DFT results

r2SCAN meta-GGA gives PtRbH (Cmcm, #63) an atomic volume of 24 Å3/atom. r2SCAN meta-GGA predicts that VTi₄Si₃ (I4/mcm, #140) has an atomic volume of 15 Å3/atom. r2SCAN+U predicts that FeNa₃O₄ (P2/c, #13) has an atomic volume of 11 Å3/atom. r2SCAN meta-GGA gives CoLa₉ (P3̄m1, #164) an atomic volume of 37 Å3/atom. r2SCAN+rVV10 gives YAsTe (P4/nmm, #129) an atomic volume of 25 Å3/atom. r2SCAN meta-GGA gives HfScAcBaO₆ (P2₁, #4) an atomic volume of 14 Å3/atom. r2SCAN meta-GGA predicts that YbYSc2O6 (Pmc21) has an atomic volume of 12 Å3/atom. r2SCAN meta-GGA gives Cu₂EuLi₂ (I4/mmm, #139) an atomic volume of 19 Å3/atom. r2SCAN meta-GGA predicts that Ru₄CaO₈ (I4/m, #87) has an atomic volume of 11 Å3/atom. r2SCAN meta-GGA gives NiMn₆Sb₆ (P6̄2m, #189) an atomic volume of 20 Å3/atom. Experiment gives ZrSiO4 (I41/a) a volume of 9.81 Å³/atom (diffraction). DFT (PBE) gives reidite (ZrSiO₄) an atomic volume of 10 Å3/atom. r2SCAN+rVV10 predicts that BaCuTe2 (P21/c) has an atomic volume of 29 Å3/atom. r2SCAN meta-GGA predicts that MgRbI₂Br (P4/mbm, #127) has an atomic volume of 36 Å3/atom. When Lu2MnS4 (Fd-3m) is measured, the volume is 23.26 Å³/atom (diffraction). r2SCAN meta-GGA gives Lu2MnS4 (Fd-3m) an atomic volume of 23 Å3/atom. r2SCAN+rVV10 predicts that MnKHS (Cc, #9) has an atomic volume of 20 Å3/atom. r2SCAN meta-GGA predicts that BeY₂Ca₂N₄ (P4/nmm, #129) has an atomic volume of 14 Å3/atom. HSE06+D3 gives MoCrCl₆ (Fdd2, #43) an atomic volume of 23 Å3/atom. r2SCAN meta-GGA predicts that Ti3N (Imma) has an atomic volume of 14 Å3/atom. r2SCAN meta-GGA predicts that NbFe4Al5 (Cmmm) has an atomic volume of 13 Å3/atom. r2SCAN meta-GGA predicts that Co₄MgP (R3m, #160) has an atomic volume of 12 Å3/atom. PBE0 predicts that MgP₂O₆ (C2/c, #15) has an atomic volume of 12 Å3/atom. r2SCAN meta-GGA predicts that ThTi2N4 (P21/m) has an atomic volume of 13 Å3/atom. r2SCAN meta-GGA predicts that Ti5Ni7Rh2In5 (C2) (no spin) has an atomic volume of 15 Å3/atom. HSEsol gives HgLiRbCl₄ (I4̄, #82) an atomic volume of 30 Å3/atom.